DFT results

r2SCAN run on In2AsSb (P4/nmm), started as Pmmn finished: ρ = 6.579 g/cc, mean distance to the closest neighbouring atom = 2.802 Å, lattice constant a = 5.742 Å, lattice parameter c = 6.527 Å, smallest separation between any indium atom and another atom = 2.890 Å
r2SCAN-L run on Ni-Mn-Fe compound Ni4Mn3Fe (I4/mmm) finished: mean density of states in a window of roughly ±0.2 eV centred on EF = 0.615 states/eV per atom, spin polarisation near the Fermi level = -49.07 %, maximum local spin moment = 3.527 μB
PBEsol run on barium vanadium oxide BaVO3 (P2_1/m), on the lattice of SrVO3 finished: θD from elastic constants = 254.3 K
r2SCAN run on cubic perovskite BaTiO3 finished: enthalpy of formation = -3.4 eV/atom; vs measured: BaTiO3 (P4mm): formation enthalpy -1659.8 kJ/mol (298 K)
LDA run on SnGe2O6 (P-31m) finished: mean atomic volume = 10 Å³/atom
EAM (force field) run on Co-Pt-Ni compound CoPt6Ni5 (Cmmm) finished: mean atomic volume = 13 Å³/atom
PBEsol run on WMo2O6 (C222) finished: ρ = 4.088 g/cc, mean distance to the closest neighbouring atom = 1.844 Å, lattice constant a = 5.637 Å, b-axis lattice constant = 9.476 Å, lattice parameter c = 7.175 Å, Mo-site bond length averaged over the 4 nearest neighbours = 1.881 Å
PBEsol run on Fe-Co-Al compound Fe4CoAl2 (R-3m), on the lattice of Fe4CoGa2 finished: magnetic moment = 1.1 μ_B/atom
HSE06 run on Cd7ZnS7Se (R3m) (remark: doubtful: it includes the strain energy of another functional's geometry) finished: enthalpy of formation = -0.8 eV/atom
LDA run on Ca-Au-Bi compound CaAuBi (P6_3mc), -1.5% biaxial strain in the (0001) plane finished: mean density of states in a window of roughly ±0.2 eV centred on EF = 0.209 states/eV per atom
r2SCAN+rVV10 run on Ru-Co-Ni-Al compound Ru3CoNiAl5 (P4mm), at 12 GPa finished: mean density of states in a window of roughly ±0.2 eV centred on EF = 0.479 states/eV per atom
GW (G₀W₀@r2SCAN) run on silver indium gallium selenide Ag2InGaSe4 (I-4) finished: calculated bandgap energy = 2.3 eV; vs measured: AgGa0.5In0.5Se2 (alloy, I-42d): band gap 1.4 eV (optical transmission edge)
HSE06 run on copper gallium telluride CuGa2Te4 (Ama2) finished: mean density of states in a window of roughly ±0.4 eV centred on EF = 0.324 states/eV per atom
r2SCAN run on GaAl4BAs6 (P3m1) finished: mean atomic volume = 21 Å³/atom
r2SCAN run on Co-Ni-Cu-Sn compound CoNi2CuSn4 (P3m1) finished: enthalpy of formation = -0.1 eV/atom
HSE06 run on titanium cobalt silicide TiCo6Si5 (Cmmm), at 3 GPa finished: mean density of states in a window of roughly ±0.4 eV centred on EF = 0.163 states/eV per atom, spin polarisation near the Fermi level = 98.20 %, maximum local spin moment = 1.221 μB
SevenNet-0+D3(BJ) (machine-learned potential) run on gallium tin iodide Ga2SnI6 (R3) finished: lowest optical phonon frequency at Γ (imaginary shown as negative) = 23.61 cm-1
LDA run on CuAu-type CuGaS2 finished: CBM effective mass = 0.13 m0; vs measured: CuGaS2 (I-42d): electron mass 0.13 m_e (phase-shift-difference)
PBEsol run on Co-Pd-Ni compound Co5Pd4Ni (P3m1), +2% uniaxial strain along [1-100] (remark: doubtful) finished: mean density of states in a window of roughly ±0.2 eV centred on EF = 1.011 states/eV per atom, spin polarisation near the Fermi level = -68.57 %, strain energy Es = 3.803 meV/atom
GW (G₀W₀@r2SCAN) run on Mg2SnSiN4 (I-4), -3% biaxial strain in the (001) plane finished: calculated bandgap energy = 3.9 eV
PBEsol+DMFT run on Mn-Fe-Ru compound Mn3FeRu12 (Im-3m) finished: calculated bandgap energy = 0.0 eV
LDA run on NaPdAu3C6N6 (P312), at 16 GPa (remark: doubtful: the average over energy may be far from the value at the Fermi level itself, and can even change the other way) finished: mean density of states in a window of roughly ±0.4 eV centred on EF = 0.335 states/eV per atom
GFN1-xTB (tight binding) run on 4H-Ge (P63/mmc), +1.5% shear strain between [0001] and [11-20] finished: lowest optical phonon frequency at Γ (imaginary shown as negative) = 41.50 cm-1
r2SCAN run on Hg3Zn5S6Se2 (P3m1), +1.6% biaxial strain in the (0001) plane, other dimensions held finished: calculated minimum direct energy gap = 0.250 eV
r2SCAN run on sodium beryllium lead phosphide Na2BePbP2 (P3m1), -2% biaxial strain in the (0001) plane finished: mean atomic volume = 21 Å³/atom
r2SCAN run on strontium yttrium gold sulfide SrYAuS3 (P2_1/m) finished: mean atomic volume = 24 Å³/atom
HSE03 run on Mo-Ir-Pt-Al compound Mo3IrPtAl3 (P3), P3 order with 58% unlike pairs finished: calculated bandgap energy = 0.0 eV
LAK run on Ni-Sn compound Ni3Sn (Fm-3m), at 8 GPa finished: mean density of states in a window of roughly ±0.2 eV centred on EF = 0.646 states/eV per atom, ⟨vF⟩ = 5.012 10⁵ m/s
r2SCAN run on LaCuO3 (R-3c), -3% uniaxial strain along [0001], other dimensions held finished: reflectivity R(λ = 589 nm) = 43.83 %, RI at 589 nm = 1.217, optical constant k at λ = 589 nm = 1.937, RI at 193 nm = 2.281, optical constant k at λ = 193 nm = 1.056
RPA@PBEsol run on Co-Ni-Al compound CoNiAl2 (Fm-3m) (remark: doubtful: it includes the strain energy of another functional's geometry) finished: enthalpy of formation = -0.5 eV/atom
LDA run on C16H12N2O8PtS4 (P-1), at 6 GPa (remark: doubtful) finished: hole conductivity effective mass (directional harmonic mean) = 5.911 m0
r2SCAN run on Y-Sn compound YSn2 (Cmcm) finished: lattice constant a = 4.405 Å, b-axis lattice constant = 16.61 Å, lattice parameter c = 4.326 Å, ρ = 6.849 g/cc, mean distance to the closest neighbouring atom = 3.069 Å, shortest Y–neighbor distance in the first coordination shell = 3.156 Å; vs measured: a = 4.398, b = 16.32, c = 4.304 Å (on the paper's own axes)